Computed values

- gallium telluride (GaTe), 2D form, -0.75% in-plane biaxial strain: PBE+D3(BJ) hole effective mass (harmonic mean over directions) 2.554 m₀, energy difference ΔE with respect to the unstrained lattice 0.975 meV atom⁻¹, mean in-plane 2D stress (positive = tensile) -0.573 N/m
- HfTaC$_2$ in Cm, monoclinic, (001)-plane biaxial strain: -3%: DFT-PBEsol N(E) within ~0.4 eV of E$_F$ 0.253 states/eV per atom
- alpha-quartz germanium dioxide, -0.75% uniaxial deformation along [1-100]: rigid-ion Morse (force field) energy difference ΔE with respect to the unstrained lattice 0.123 meV atom⁻¹, stress along the uniaxial loading direction (positive for tension) -0.345 GPa
- Ga3AlO6 in Cm, -1.5% uniaxial strain along [001]: DFT-PBEsol effective mass of electrons 0.27 m₀
- SnSi$_5$C$_6$ in P3m1, trigonal, +3% uniaxial deformation along [11-20]: SevenNet-l3i5 (machine-learned potential) energy difference ΔE with respect to the unstrained lattice 9.567 meV atom⁻¹, stress along the uniaxial loading direction (positive for tension) 8.979 GPa
- In3GaSe3S, sheet, -1.2% biaxial strain in its plane: DFT-r2SCAN hole effective mass (harmonic mean over directions) 0.309 m₀
- ordered Ge$_{0.5}$Si$_{0.5}$C in P-6m2, hexagonal, uniaxial ε_[0001] = +1%, ε$_⊥$ = 0: PBE+D3(BJ) static dielectric constant κ 15.0
- A-type lanthanum oxide, (0001) biaxial strain, ε$_∥$ = +3%, ε$_⊥$ = 0: PBE+D3(BJ) energy difference ΔE with respect to the unstrained lattice 27.76 meV atom⁻¹, mean in-plane stress σ$_∥$ (positive = tensile) 8.415 GPa
- Al2AsSb in R3m, +2% uniaxial strain along [11-20]: DFT-PBE unit cell dimension a 4.232 Å, length of lattice vector c 20.70 Å, calculated density 3.840 g/cm3, average nearest-neighbor distance 2.543 Å, minimum first-shell coordination distance d$_{min}$ of Al 2.489 Å, maximum distance from Al to its first-shell neighbors 2.690 Å
- cubic cadmium selenide in F-43m, cubic, at a pressure of 4 GPa: DFT-r2SCAN (remark: without LO-TO splitting) highest-frequency Γ mode without LO–TO splitting 183 1/cm; vs lab value: CdSe (zincblende, F-43m) at ambient pressure: zone-centre TO phonon 169 cm⁻¹ (300 K)
- B2 ruthenium aluminide in Pm-3m, cubic: SevenNet-0 (machine-learned potential) volume 13.6 Å^3/atom; vs lab value: volume 13.39 Å³/atom (diffraction)
- Bi2Sb2Se3STe2 in Pm: PBE+D3(BJ) unit cell dimension a 7.175 Å, unit-cell edge length b 4.144 Å, length of lattice vector c 9.823 Å, calculated density 6.949 g/cm3, average nearest-neighbor distance 2.852 Å
- Ru$_2$Co$_3$Au$_3$ in P4mm, tetragonal, uniaxial ε_[100] = +2%, ε$_⊥$ = 0: DFT-PBEsol N(E) within ~0.2 eV of E$_F$ 1.173 states/eV per atom, spin polarisation near the Fermi level -32.56 %, largest local magnetic moment (spin contribution) 1.791 μB, energy difference ΔE with respect to the unstrained lattice 3.995 meV atom⁻¹, stress along the uniaxial loading direction (positive for tension) 4.841 GPa
- beta-NaS in P63/mmc, at 2 GPa: DFT-PBE (remark: doubtful) hole effective mass (harmonic mean over directions) 0.930 m₀
- ordered Pt$_2$Ge$_{1.5}$Si$_{1.5}$ in P-6m2, hexagonal, +1% uniaxial deformation along [11-20]: DFT-PBE volume 17.3 Å^3/atom
- TaIrO$_4$ in Pmn2$_1$, orthorhombic: DFT-PBE (remark: doubtful: it includes the strain energy of another functional's geometry) heat of formation -1.75 eV per atom
- Sn3SiC4 in P-43m: PET-OMat-S (machine-learned potential) bulk modulus K 143 GPa
- Pb$_2$Cd$_2$SnS$_5$ in R3m, rhombohedral: PET-OMAD-S (machine-learned potential) lowest optical phonon frequency at Γ (imaginary shown as negative) 38.97 1/cm
- Tl2As2SnS6 in P-3, +2.4% biaxial strain in the (0001) plane: PET-OMAD-S (machine-learned potential) volume 25.7 Å^3/atom; vs lab value: unstrained Tl2As2SnS6 (P-3): volume 25.17 Å³/atom (diffraction)
- ordered Zr$_{0.5}$Ti$_{0.5}$Si$_{0.5}$Ge$_{0.5}$ in Pm, monoclinic, at a pressure of 6 GPa: DFT-PBE N(E) within ~0.2 eV of E$_F$ 0.257 states/eV per atom
- MgRuPBi in R3m, rhombohedral: DFT-PBE calculated density 6.865 g/cm3, average nearest-neighbor distance 2.563 Å, unit cell dimension a 3.661 Å, length of lattice vector c 22.84 Å, ⟨d⟩ from the Mg site to its 13 NNs 3.339 Å
- Zr2S3Se, sheet: DFT-PBEsol theoretical minimum direct band gap 1.026 eV
- cubic titanium carbide: DFT-PBE N(E) within ~0.2 eV of E$_F$ 0.149 states/eV per atom, modulus of rigidity (Hill average) 180.3 GPa, Hill-averaged Young's modulus 436.8 GPa, single-crystal elastic constant C11 516.1 GPa, single-crystal elastic constant C12 120.2 GPa, single-crystal elastic constant C44 169.4 GPa; vs lab value: shear modulus 188 GPa (isotropic average), Young's modulus 462 GPa (298 K), C11 514.5 GPa, C12 113 GPa (cubic, single crystal, 298 K), C44 175 GPa (cubic, single crystal, 298 K)
- ordered Al$_{0.75}$In$_{0.25}$N in P6$_3$mc, hexagonal: DFT-PBEsol unit cell dimension a 6.418 Å, length of lattice vector c 5.191 Å, calculated density 4.516 g/cm3, average nearest-neighbor distance 1.928 Å, minimum first-shell coordination distance d$_{min}$ of In 2.116 Å, maximum distance from In to its first-shell neighbors 2.174 Å